crystal; symmetry; system; method; volume per atom [A^3/atom]; experimental value
gamma-Si₃N₄; -; +3% (111) biaxial strain; r2SCAN; 9; unstrained Si3N4 (P63/m): volume 10.40 Å³/atom (295 K, diffraction)
BiSeCl; P6₃mc; -; r2SCAN+D3(BJ); 30; -
Mg₄InGaNb₂N₈; Pm; -; MACE-MPA-0 (machine-learned potential); 14; -
NiZnGaAl; F4̄3m; -; optB88-vdW; 14; -